[PBE] pertechnetyl fluoride (P2_1/c, monoclinic): volume per atom = 16.5 Å3/atom
[r2SCAN+D4] (C4H8S2)(Br2) (P-1, triclinic): volume per atom = 12.8 Å3/atom
[r2SCAN+U+rVV10] layered LiVO2 (R-3m): volume per atom = 8.8 Å3/atom
[PBE] Hf3In4O12 (R3, rhombohedral): volume per atom = 12.6 Å3/atom
[r2SCAN+rVV10] antimony trisulfide (P2_1/m, monoclinic): volume per atom = 27.2 Å3/atom; vs observed: Sb2S3 (Pnma): volume = 24.30 Å³/atom (diffraction)
[r2SCAN+rVV10] SnHgCa (P6_3/mmc, hexagonal): volume per atom = 26.7 Å3/atom
[r2SCAN+rVV10] AgBr9 (C2): volume per atom = 29.6 Å3/atom
[r2SCAN+rVV10] Y4GeTe4 (P-3m1, trigonal): volume per atom = 31.2 Å3/atom
[PBE] BeB2O3F2 (R3, rhombohedral): volume per atom = 8.6 Å3/atom
[PBE] Sn7Pt4Sb6 (R3, rhombohedral): volume per atom = 25.7 Å3/atom
[PBE] NbCuCs2Se4 (Fddd, orthorhombic): volume per atom = 35.5 Å3/atom; vs observed: volume = 33.39 Å³/atom (293 K, diffraction)
[PBE] AuNa7 (Fm-3m, cubic): volume per atom = 30.5 Å3/atom
[HSE06] Al2Cs3H5 (Amm2, orthorhombic): volume per atom = 27.2 Å3/atom
[r2SCAN+rVV10] BaLuAuSe3 (Cmcm): volume per atom = 25.8 Å3/atom
[r2SCAN] LaOsRh2Si2 (Cmmm): volume per atom = 16.7 Å3/atom
[r2SCAN] RhSr2C2 (P-3m1, trigonal): volume per atom = 21.0 Å3/atom
[r2SCAN+rVV10] neodymium vanadate (I4_1/amd, tetragonal): volume per atom = 14.4 Å3/atom; vs observed: volume = 14.39 Å³/atom (diffraction)
[r2SCAN+U] cobalt trifluoride (P-1, triclinic): volume per atom = 15.0 Å3/atom; vs observed: CoF3 (R-3c): volume = 12.09 Å³/atom (diffraction)
[r2SCAN+rVV10] AgTl3ICl3 (R3m, rhombohedral): volume per atom = 29.1 Å3/atom
[r2SCAN+rVV10] rubidium zirconate (P-62m, hexagonal): volume per atom = 16.7 Å3/atom
[r2SCAN] AlInPt (P4/nmm, tetragonal): volume per atom = 19.4 Å3/atom
[r2SCAN] BaK4O3 (Cm, monoclinic): volume per atom = 23.5 Å3/atom
[r2SCAN+rVV10] chromium trioxide (Ama2, orthorhombic): volume per atom = 13.7 Å3/atom; vs observed: volume = 14.71 Å³/atom (diffraction)
[r2SCAN+U] TaNi2Lu3O9 (P2_12_12_1, orthorhombic): volume per atom = 11.3 Å3/atom
[r2SCAN+U] Co2RbF7 (P2/c, monoclinic): volume per atom = 13.8 Å3/atom
[PBE] strontium orthogermanate (P2_1/m, monoclinic): volume per atom = 16.5 Å3/atom
[r2SCAN] Li4HgS3 (C2/m): volume per atom = 19.6 Å3/atom
[r2SCAN] PrBS3 (P-1, triclinic): volume per atom = 23.6 Å3/atom; vs observed: PrBS3 (Pna21): volume = 20.19 Å³/atom (298 K, diffraction)
[r2SCAN+rVV10] RuOF3 (Cmcm, orthorhombic): volume per atom = 13.1 Å3/atom
[r2SCAN+rVV10] CdPa2As4 (I-42d, tetragonal): volume per atom = 22.5 Å3/atom
[PBEsol] SrCuP (P63/mmc): volume per atom = 20.1 Å3/atom
[r2SCAN] Ta2ZrB6 (P6_3/mmc, hexagonal): volume per atom = 9.4 Å3/atom